We ran PBEsol on Ge-site As (AsGe) in ordered Sn<sub>0.625</sub>Ge<sub>0.375</sub> (space group #215) (site fraction 1/12) and found that its density of states within about 0.4 eV of the Fermi energy is 0.138 states/eV per atom.
We ran MACE-MPA-0 (machine-learned potential) on Y<sub>2</sub>TaNbO<sub>8</sub> (space group #1) and found that its E<sub>form</sub> is -3.3 eV atom⁻¹.
We ran PBE on a (11-20) slab of wurtzite indium mononitride (10.6 Å slab) and found that its calculated VBM–CBM gap is 0.4 eV. In the lab, bulk InN (P63mc) shows a band gap of 0.7 eV (photoluminescence).
We ran rigid-ion Morse (force field) on a (0001) slab of alpha-quartz germanium oxide (space group #154) (5.8 Å slab) and found that its surface energy γ is 2.3 J/m^2.
We ran PBE on a (111) slab of L12 CuNi<sub>3</sub> (10.1 Å slab) (remark: doubtful) and found that its density of states within about 0.2 eV of the Fermi energy is 1.291 states/eV per atom and its near-E<sub>F</sub> spin polarization is -61.03 %.
When the (010) surface of Pt2GeSi (space group Pmc21) (6.1 Å film) is calculated with PBEsol, the work function is 4.8 eV.
When Ga6PAs5 (space group P3m1) is calculated with PBEsol, the E<sub>form</sub> is -0.3 eV atom⁻¹.
We ran LDA on a freestanding sheet of HfTaSe<sub>4</sub> (space group #10) (N = 4 layers) and found that its work function is 5.2 eV.
When B substituting for C in Nb2CAs MAX phase (space group P63/mmc) (25% B) is calculated with PBEsol, the density of states within about 0.4 eV of the Fermi energy is 0.319 states/eV per atom.
When Sb substituting for Mg (site 2 of 3) in Mg5ZnO6 (space group Cmmm) (1 in 10) is calculated with vdW-DF-cx, the calculated maximum gap around the Fermi energy is 1.649 eV and the calculated energy gap between occupied and unoccupied states is 0.000 eV.
We ran PET-OMat-S (machine-learned potential) on LuScOs<sub>4</sub> (space group #186) and found that its VRH shear modulus G is 60.72 GPa, its VRH-averaged elastic modulus E is 167.1 GPa, its highest Γ-point phonon frequency of the simulation cell is 235.4 cm-1, its LuOs<sub>2</sub>–ScOs<sub>2</sub> mixing energy (P63/mmc endmembers as reference) is -0.246 meV per atom, its Poisson's ratio (Hill) is 0.376 and its longitudinal wave velocity of the polycrystalline aggregate is 4.404 km/s.
When ZrCuSn2 (space group P4/nmm) is calculated with PBEsol, the lattice parameter along the a axis is 4.134 Å, the cell length c is 9.148 Å, the crystallographic density D<sub>x</sub> is 8.332 g/cm^3, the average nearest-neighbor distance is 2.786 Å and the minimum distance between any two atoms is 2.611 Å. As measured, it has a = 4.135 Å.
We ran EAM (force field) on W<sub>5</sub>Au<sub>3</sub> (space group #229) (remark: doubtful: the cell is unstable against strain in DFT) and found that its compression modulus is 291 GPa.
We ran PBE+D3(BJ) on TaWS4 (space group C2/m) and found that its density of states within about 0.4 eV of the Fermi energy is 0.403 states/eV per atom.
When MnPdGe (space group #189) is calculated with LDA, the lattice parameter along the a axis is 6.942 Å, the crystallographic density D<sub>x</sub> is 9.438 g/cm^3, the average nearest-neighbor distance is 2.518 Å and the average distance from Ge to its 9 nearest neighbors is 2.569 Å. Experiment gives MnPdGe (P-62m) a = 6.645 Å.
When a freestanding sheet of InGa<sub>2</sub>Se<sub>3</sub> is calculated with PBEsol, the E<sub>form</sub> is -0.5 eV atom⁻¹.